Calculated properties

Ni$_{7}$(PO$_{4}$)$_{6}$ (P-1)
functional: r2SCAN+U+rVV10
G: 50 GPa
Young's modulus E: 131 GPa

ZrMoN (P4/nmm)
functional: r2SCAN meta-GGA
G: 145 GPa
Young's modulus E: 367 GPa

Hf$_{4}$NbSn$_{3}$ intermetallic (P-31m)
functional: r2SCAN meta-GGA
G: 47 GPa
Young's modulus E: 126 GPa

MgIn$_{2}$Se$_{2}$S$_{2}$ (R-3m)
functional: r2SCAN+rVV10
G: 17 GPa
Young's modulus E: 43 GPa

hexagonal Li3P (P63/mmc)
functional: r2SCAN meta-GGA
G: 36 GPa
Young's modulus E: 84 GPa

magnesium iron oxide (Mg$_{3}$FeO$_{4}$) (C2/m)
functional: r2SCAN+U
G: 96 GPa
Young's modulus E: 241 GPa

CaCo$_{2}$Ni$_{3}$ intermetallic (Cmmm)
functional: r2SCAN meta-GGA
G: 58 GPa
Young's modulus E: 152 GPa

orthorhombic bismuth metasilicate (Cmc2$_{1}$)
functional: r2SCAN meta-GGA
G: 51 GPa
Young's modulus E: 125 GPa

cubic SrVO3 (Pm-3m)
functional: r2SCAN+U
G: 103 GPa
Young's modulus E: 263 GPa
experimental value: shear modulus 90 GPa, Young's modulus 224 GPa

LiAlGeS$_{4}$ (I-4)
functional: r2SCAN meta-GGA
G: 19 GPa
Young's modulus E: 47 GPa

La2Al17 (R-3m)
functional: r2SCAN meta-GGA
G: 30 GPa
Young's modulus E: 81 GPa

Fe$_{5}$Ga intermetallic (C2/m)
functional: r2SCAN meta-GGA
G: 84 GPa
Young's modulus E: 214 GPa

alpha-ditantalum carbide (P-3m1)
functional: r2SCAN meta-GGA
G: 149 GPa
Young's modulus E: 378 GPa

Tl4SeI2 (Pbam)
functional: r2SCAN+rVV10
G: 5 GPa
Young's modulus E: 14 GPa

barium cerium manganese oxide (Ba$_{2}$CeMnO$_{5}$) (Pnma)
functional: r2SCAN+U
G: 40 GPa
Young's modulus E: 106 GPa

Co3(AsO4)2 (P21/c)
functional: r2SCAN+U
G: 57 GPa
Young's modulus E: 149 GPa

magnesium vanadium oxide (Mg$_{2}$VO$_{3}$) (Immm)
functional: r2SCAN+U+rVV10
G: 129 GPa
Young's modulus E: 311 GPa

Ba$_{2}$NiZn intermetallic (P6$_{3}$/mmc)
functional: r2SCAN+rVV10
G: 5 GPa
Young's modulus E: 15 GPa

nickel aluminum tungsten oxide (NiAlW$_{2}$O$_{8}$) (P1)
functional: r2SCAN+U
G: 96 GPa
Young's modulus E: 249 GPa

indium gallium aluminum oxide (InGa$_{2}$AlO$_{6}$) (C2/c)
functional: r2SCAN meta-GGA
G: 79 GPa
Young's modulus E: 207 GPa

manganese distannide (I4/mcm)
functional: r2SCAN meta-GGA
G: 41 GPa
Young's modulus E: 99 GPa

LaMg$_{2}$Ni$_{9}$ intermetallic (R-3m)
functional: r2SCAN meta-GGA
G: 65 GPa
Young's modulus E: 169 GPa

titanium vanadium oxide (Ti$_{2}$VO$_{5}$) (C2/c)
functional: r2SCAN+U
G: 86 GPa
Young's modulus E: 223 GPa

Ca$_{5}$Al$_{2}$ intermetallic (R-3m)
functional: r2SCAN meta-GGA
G: 19 GPa
Young's modulus E: 46 GPa

SrCu3Ga2 (Cmmm)
functional: r2SCAN meta-GGA
G: 40 GPa
Young's modulus E: 103 GPa

PtSiSb (Pbca)
functional: r2SCAN+rVV10
G: 88 GPa
Young's modulus E: 218 GPa

zinc-blende InAs (F-43m)
functional: r2SCAN+rVV10
G: 29 GPa
Young's modulus E: 74 GPa
experimental value: shear modulus 29.5 GPa (isotropic average of measured elastic constants), Young's modulus 74 GPa

lead titanium oxide (PbTi$_{2}$O$_{6}$) (C2/m)
functional: r2SCAN meta-GGA
G: 65 GPa
Young's modulus E: 173 GPa

iron gallium silicide (Fe$_{2}$GaSi) (Fm-3m)
functional: r2SCAN meta-GGA
G: 117 GPa
Young's modulus E: 264 GPa

strontium iridium oxide (SrIrO$_{4}$) (C2/c)
functional: r2SCAN meta-GGA
G: 30 GPa
Young's modulus E: 78 GPa

sodium magnesium chloride (Na$_{2}$MgCl$_{4}$) (Pbam)
functional: r2SCAN meta-GGA
G: 15 GPa
Young's modulus E: 38 GPa

lanthanum gallium selenide (LaGaSe$_{2}$) (Pm)
functional: r2SCAN+rVV10
G: 40 GPa
Young's modulus E: 100 GPa